GGA-PBEsol run on gadolinium oxide Gd2O3 (R-3c, No. 167), (0001) surface plane, t_film = 10.1 Å finished: E_surf = 1.4 J m⁻²
GGA-PBE run on FeSe (P4/nmm), sheet, 1 layer (remark: doubtful: it includes the strain energy of another functional's geometry) finished: heat of formation = -0.2 eV atom⁻¹
r²SCAN run on intermetallic PtHg2 (P4/mmm, No. 123), substitutional Ag on the Pt site, substitution level 1/8 finished: lattice parameter a = 4.804 angstrom, c = 2.958 angstrom, mean dopant–neighbour distance over the 10 closest atoms = 2.859 angstrom, change in average atomic volume = 0.790 %
GGA-PBE run on niobium rhenium silicide NbReSi4 (C2/m, No. 12), (1 0 0) surface plane, t_film = 15.8 Å finished: E_vac − EF = 5.1 eV
DFT-LDA run on ordered Al0.25Ga0.75P0.5As0.5 (Fmm2, No. 42) finished: mixing enthalpy with respect to P-4m2 Al2PAs and P-4m2 Ga2PAs = 2.564 meV per atom
SevenNet-0+D3(BJ) (machine-learned potential) run on H3OF (Pnma, No. 62), free-standing 2D crystal, 1L finished: heat of formation = -1.4 eV atom⁻¹
DFT-LDA run on Na2MgSeS (I212121, No. 24) finished: electron effective mass m* = 0.25 mₑ
GGA-PBEsol run on AgInTe2 (I-42d), (110) surface, 4.5 Å film finished: calculated VBM–CBM gap = 1.6 eV [expt.: bulk AgInTe2 (I-42d): band gap 1.0 eV (bulk)]
PET-OMAD-S (machine-learned potential) run on CrB-type ScSi (Cmcm, No. 63) finished: volume = 18 Å3/atom
GGA-PBEsol run on MgO (Fm-3m), (110) surface, 8.9 Å film finished: conduction band minimum below the vacuum level = 2.6 eV [expt.: MgO (Fm-3m): electron affinity 1 eV]
GGA-PBEsol run on V3Si4As2 (C222), (001) surface, 19.3 Å film finished: E_vac − EF = 4.4 eV
GGA-PBEsol run on Ga6AlInP6As2 (P1) finished: mass per unit volume = 4.350 g cm⁻³, average nearest-neighbor distance = 2.375 angstrom, lattice parameter a = 6.799 angstrom, cell length b = 7.843 angstrom, c = 7.850 angstrom, mean separation ⟨d⟩ between aluminum and its 4 closest neighbors = 2.383 angstrom
rev-vdW-DF2 run on C (Fmmm, No. 69) finished: volume = 9 Å3/atom [expt.: volume 8.74 Å³/atom (diffraction)]
GGA-PBEsol run on C14 Laves phase NbFe2, substitutional Hf on the Nb site, Hf doping level: 8.33% (remark: doubtful) finished: lattice parameter a = 4.706 angstrom, c = 7.751 angstrom, mean dopant–neighbour distance over the 16 closest atoms = 2.814 angstrom, change in average atomic volume = 0.508 %
GGA-PBEsol run on hafnium molybdenum carbide Hf2Mo2C3 (R3m, No. 160), neutral Hf vacancy defect (3-fold site), calculated in a cell of 28 atoms finished: electronic density of states near the Fermi level (within about 0.4 eV) = 0.474 states/eV per atom
AM05 run on tantalum niobium oxide TaNbO5 (Cm, No. 8), (0 1 0) surface plane, t_film = 5.8 Å (remark: doubtful: it includes the strain energy of another functional's geometry) finished: E_surf = 0.7 J m⁻²